## orthorhombic Hf$_2$Ti$_2$CrN$_5$ (space group Imm2)
DFT (PBEsol) results
remark: doubtful
largest spin moment on one atom: 1.970 μB

## InGaAl2Se6 (space group P-3m1), +3% biaxial strain in the (10-10) plane, other dimensions held
vdW-DF-cx results
density of states within about 0.2 eV of the Fermi level: 0.433 states/eV per atom

## WC-type NbN
RPBE results
density of states within about 0.2 eV of the Fermi level: 0.110 states/eV per atom

## PbCaSn2O6 (space group I-42m)
MACE-MPA-0 (machine-learned potential) results
remark: without LO-TO splitting
top optical phonon: 689 cm⁻¹

## monoclinic TiSiO$_4$ (space group P2)
DFT (PBE) results
volume: 16.7 Å³ per atom

## rhombohedral ordered Na$_{0.5}$Li$_{0.5}$NbO$_3$ (space group R3)
DFT (PBEsol) results
volume: 11.3 Å³ per atom

## monoclinic ordered Mg$_{0.25}$Zn$_{0.75}$O (space group Pm)
rigid-ion Morse (force field) results
volume: 11.7 Å³ per atom

## hexagonal ZrSiC$_2$ (space group P6$_3$mc)
DFT (PBEsol) results
mean electron mass: 0.46 electron masses

## SnSiS4 (space group F-43m)
revPBE results
energy of formation: 0.16 eV per atom

## HfSnS$_2$Se$_2$, ultrathin sheet, in-plane ε$_{xx}$ = ε$_{yy}$ = -1.6%
DFT (PBEsol) results
work function: 5.97 eV

## tetragonal Cs$_4$TiSnCl$_{12}$ (space group P4/mmm)
PET-MAD-S 1.6 (machine-learned potential) results
remark: without LO-TO splitting
top optical phonon: 333 cm⁻¹

## monoclinic W$_2$PtNi (space group C2/m)
MACE-MPA-0 (machine-learned potential) results
shear modulus (Hill average): 72.07 GPa
Young's modulus (Hill average): 198.4 GPa
Poisson's ratio (Hill average): 0.376
longitudinal speed of sound in a polycrystal: 4.547 km/s
transverse speed of sound in a polycrystal: 2.024 km/s
elastic Debye temperature: 277.8 K

## tetragonal IrPtAl$_2$ (space group P4/mmm)
SevenNet-0 (machine-learned potential) results
lowest optical phonon at the zone centre (negative if imaginary): 37.41 cm⁻¹

## rhombohedral Hf$_4$C$_3$N (space group R$\bar{3}$m), biaxially strained by -0.5% in the (0001) plane
DFT (PBE) results
volume: 12.3 Å³ per atom

## orthorhombic Hf$_4$CN$_2$ (space group Cmme), pressurized to 10 GPa
DFT (r2SCAN) results
density of states within about 0.4 eV of the Fermi level: 0.444 states/eV per atom

## trigonal ScGe$_2$SbS$_5$ (space group P3m1)
GLLB-SC results
hole mass (harmonic mean over directions): 0.700 m_e

## orthorhombic ordered Na$_2$AuSb$_{0.5}$As$_{0.5}$ (space group Amm2), biaxially strained by +1.5% in the (100) plane
DFT (PBE) results
longest distance from Au to its first shell of neighbours: 2.954 Å
strain normal to the (100) plane: -1.131 %

## hexagonal WS$_2$ (space group P6$_3$/mmc), pressurized to 3 GPa
PBE+D3(BJ) results
calculated band gap: 0.71 eV
measured: WS2 (2H, P63/mmc) at ambient pressure: band gap 1.4 eV (bulk, indirect)

## tetragonal BaNdV$_2$O$_5$ (space group P4/mmm)
PET-OMat-S (machine-learned potential) results
volume: 13.8 Å³ per atom

## monoclinic CuCrO$_2$ (space group C2/m), +0.8% uniaxial deformation along [001]
LDA+U results
net moment: 0.00 μB per atom

## hexagonal SiC (space group P$\bar{6}$m2)
WC results
density of states within about 0.2 eV of the Fermi level: 0.291 states/eV per atom
mean Fermi velocity: 10.67 10⁵ m/s

## orthorhombic SnSe$_2$ (space group Ibam), +0.5% uniaxial deformation along [100]
DFT-LDA results
volume: 29.0 Å³ per atom
measured: unstrained SnSe2 (P-3m1): volume 25.73 Å³/atom (diffraction)

## Cu2CdO4 (space group I41/a)
DFT-LDA results
remark: doubtful: the gap is so narrow that the bands may be inverted
mean electron mass: 1.33 electron masses

## TaVS5 (space group Pm), at 7.5 GPa
DFT (PBE) results
remark: doubtful: it relaxed to a cell whose proportions differ from the given one's by over 8%
calculated band gap: 0.00 eV

## rhombohedral GaY$_4$N$_5$ (space group R3m)
optB86b-vdW results
calculated smallest direct gap: 1.250 eV

## rock-salt MgSe
DFT (PBEsol) results
remark: without LO-TO splitting
top optical phonon: 190 cm⁻¹

## tetragonal LaOBiS$_2$, +1.5% uniaxial deformation along [110]
vdW-DF-cx results
hole mass (harmonic mean over directions): 1.652 m_e
energy relative to the unstrained cell: 2.238 meV/atom
uniaxial stress, positive in tension: 2.082 GPa

## monoclinic SnSiGeO$_6$ (space group P2), pressurized to 4 GPa
DFT-LDA results
longest distance from O to its first shell of neighbours: 1.917 Å
change in volume: -5.603 %

## trigonal Sn$_2$PtS$_6$ (space group P$\bar{3}$m1)
PW91 results
remark: doubtful: it includes the strain energy of another functional's geometry
energy of formation: -0.39 eV per atom

## trigonal ordered Hf$_{0.6}$Zr$_{0.4}$S$_2$ (space group P$\bar{3}$m1)
PBE+D3(BJ) results
energy of formation: -1.70 eV per atom

## monoclinic ordered Hf$_{0.5}$Zr$_{0.5}$Si$_{0.5}$Ge$_{0.5}$ (space group Pm), biaxially strained by +1% in the (001) plane
DFT (r2SCAN) results
lattice constant a: 5.373 Å
lattice constant b: 3.821 Å
lattice constant c: 7.498 Å
density: 8.552 g/cm³
mean distance to the nearest neighbour: 2.631 Å
shortest distance from Zr to its first shell of neighbours: 2.723 Å

## rhombohedral MoSeTe (space group R3m)
rev-vdW-DF2 results
volume: 23.5 Å³ per atom